First-principles data

The (112) surface of Fe2GdGeC (Cmcm) was studied in DFT (r2SCAN), where its vacuum work function equals 3.93 eV.
InSn2Te3 (indium tin telluride) (P-3m1) was studied in r2SCAN+rVV10, where its calculated bandgap energy equals 0.00 eV.
Within r2SCAN+rVV10, intermetallic Ho5NiBi2 (Pnma) is found to have a volume per atom of 26.5 Å3/atom.
Within r2SCAN+rVV10, MgHg3S4 (magnesium mercury sulfide) (P-43m) is found to have a density of 6.32 g/cm³, an E_compound − E_competing phases of 54 meV per atom and a cohesive energy (E_coh) of 2.60 eV/atom.
The (001) surface of intermetallic Y2Sc3Rh2 (C2/m) was studied in DFT (r2SCAN), where its surface formation energy equals 1.18 J m-2.
FeSrTeO6 (C2) was studied in r2SCAN+U (remark: the magnetic order is undecided), where its total magnetic moment per atom equals 0.44 μ_B/atom.
Within r2SCAN+rVV10, dibarium nitride (R-3m) is found to have a particle elongation (Gibbs–Wulff construction) of 1, a flatness of the Wulff polyhedron of 1.006, a ⟨γ⟩_Wulff of 0.35 J m-2 and a formation energy of a 5-nanometer particle of -0.536 eV/atom.
Within r2SCAN+rVV10, TcCd15Hg8Se16S8 (P1) is found to have a total magnetic moment per atom of 0.00 μ_B/atom.
Within r2SCAN+U+rVV10, MnSnI4 (manganese tin iodide) (C2/m) is found to have a compression modulus of 17 GPa.
Within r2SCAN+rVV10, CsCu2In9 (P6/mmm) is found to have a total magnetic moment per atom of 0.00 μ_B/atom.
A Na interstitial defect in In2AgAsS2 (I-4m2) was studied in a hydrogen-like model (on r2SCAN+rVV10's band mass) (remark: a hydrogen-like estimate), where its donor level below the CBM equals 0.01 eV and its distance of the deepest charge transition level from the closer band edge equals 0.01 eV.
Y8Al7CrO24 (yttrium aluminum chromium oxide) (P-1) was studied in r2SCAN0, where its calculated bandgap energy equals 7.18 eV.
Within DFT (r2SCAN), Zr5Hg2In (I4/mmm) is found to have a compression modulus of 104 GPa.
Within DFT (r2SCAN), the (111) surface of intermetallic SrCo7Pd24 (Pm-3m) is found to have a surface formation energy of 1.36 J m-2.
Within DFT-PBEsol, CaTaN2 (calcium tantalum nitride) (R-3m) (compare: mixture) is found to have a volume V from the PBE functional revised for solids (PBEsol) of 11.79 Å3/atom and a PBEsol formation enthalpy ΔHf at 0 K of -1.394 eV/atom. Experimentally, it has a formation enthalpy of -643.7 kJ/mol (powder, high-temperature oxide melt drop solution calorimetry).
Y3CBi (Cmmm) was studied in DFT (r2SCAN), where its elastic shear modulus equals 46 GPa and its elastic modulus equals 113 GPa.